At the PBE level, CsCl-type DyMg shows a total magnetic moment per atom of 2.78 μ_B/atom.
According to PBEsol, rhombohedral Ni3Li3TeO8 (R-3m) ((0001) plane strained biaxially by -2.4%) has a total magnetic moment per atom of 0.33 μ_B/atom.
At the r²SCAN level, hexagonal CrInMn2O5 (P6_3/mmc) shows a total magnetic moment per atom of 1.45 μ_B/atom.
According to vdW-DF-C09, Cu2CdSnO4 (P4mm) (remark: doubtful) has a total magnetic moment per atom of 0.00 μ_B/atom.
At the PBE level, tetragonal Co5Ge2Si3 (P4/mmm) shows a total magnetic moment per atom of 0.27 μ_B/atom.
At the HSE06 level, orthorhombic FeSe (Cmme) (+1.5% biaxial strain in (001), no Poisson relaxation) shows a total magnetic moment per atom of 0.00 μ_B/atom.
According to LDA, MnNbO4 (Cmmm) (remark: not the ground state) has a total magnetic moment per atom of 0.67 μ_B/atom.
According to PBEsol, monoclinic NiPt7 (P2/m) ((001) plane strained biaxially by +2%) has a total magnetic moment per atom of 0.20 μ_B/atom.
At the BLYP level, a 2D slab of VHf2Se6 shows a total magnetic moment per atom of 0.13 μ_B/atom.
At the LAK level, tetragonal AlFeBi2O6 (P4/mmm) (remark: doubtful) shows a total magnetic moment per atom of 0.48 μ_B/atom.
At the PBEsol level, tetragonal CoKF3 (P4/mmm) shows a total magnetic moment per atom of 0.00 μ_B/atom.
At the r²SCAN+rVV10 level, orthorhombic Cr2PBr2I (Pmm2) shows a total magnetic moment per atom of 1.00 μ_B/atom.
According to PBEsol, CoNiO2 (R-3m) (+0.75% uniaxial strain along [0001]) has a total magnetic moment per atom of 0.25 μ_B/atom.
According to PBE+U, monoclinic CoFe2Bi3O9 (C2/m) has a total magnetic moment per atom of 0.00 μ_B/atom.
According to LDA (VWN)+U, Li2CoCl4 (Cmmm) (+1.5% uniaxial strain along [010], other dimensions held) has a total magnetic moment per atom of 0.43 μ_B/atom. When unstrained Li2CoCl4 (Cmmm) is measured, the saturation moment per atom is 0.34 μB (powder, in a saturating field, 2.5 K, SQUID magnetisation at 70 kOe).
According to r²SCAN, rhombohedral VAl2Co3O8 (R-3m) has a total magnetic moment per atom of 0.39 μ_B/atom.
According to WC, orthorhombic NiCo5Ge3Si3 (Imm2) has a total magnetic moment per atom of 0.18 μ_B/atom.
According to PBE, tetragonal CrVLa2O6 (P4/mmm) has a total magnetic moment per atom of 0.48 μ_B/atom.
According to PBE, monoclinic TaTiHf2O8 (P2/m) has a total magnetic moment per atom of 0.03 μ_B/atom.
At the PBEsol level, tetragonal AlRuLa2O6 (I4/m) ((001) plane strained biaxially by +0.75%) shows a total magnetic moment per atom of 0.10 μ_B/atom.
According to LDA, tetragonal Al2TiLaO6 (I-42m) (lattice parameters set to LaYAl2O6 values) has a total magnetic moment per atom of 0.10 μ_B/atom.
According to PBEsol, monoclinic V3WO8 (C2/m) has a total magnetic moment per atom of 0.38 μ_B/atom.
At the HSEsol level, cubic perovskite RuBaO3 (pressure: 8 GPa) shows a total magnetic moment per atom of 0.40 μ_B/atom. Measurements on RuBaO3 (3C cubic perovskite, Pm-3m) at ambient pressure find a saturation moment per atom of 0.16 μB.
At the PBE level, cubic Ni2Ta3Si (Fd-3m) shows a total magnetic moment per atom of 0.00 μ_B/atom.
At the LDA+U level, grattarolaite (Fe3PO7) (remark: not the ground state) shows a total magnetic moment per atom of 1.36 μ_B/atom.
According to LDA, hexagonal TiCo6SiGe5 (P6mm) (pressure: 15 GPa) has a total magnetic moment per atom of 0.00 μ_B/atom.
At the PBE level, ZnMn2Se4 (Fd-3m) shows a total magnetic moment per atom of 1.09 μ_B/atom.
According to r²SCAN, Fe4PtPdNi2 (Pmm2) (-4.5% biaxial strain in the (100) plane) has a total magnetic moment per atom of 1.79 μ_B/atom.
According to optB86b-vdW, orthorhombic NiMnP (Pnma) has a total magnetic moment per atom of 0.63 μ_B/atom.
According to LDA, Ca2MnNiO6 (P4/mmm) has a total magnetic moment per atom of 0.23 μ_B/atom.
According to PBE+U, orthorhombic Hg4Rh2LaGd (Cmcm) has a total magnetic moment per atom of 0.90 μ_B/atom.
At the LAK level, trigonal Pt3V2SSe9 (P3m1) shows a total magnetic moment per atom of 0.16 μ_B/atom.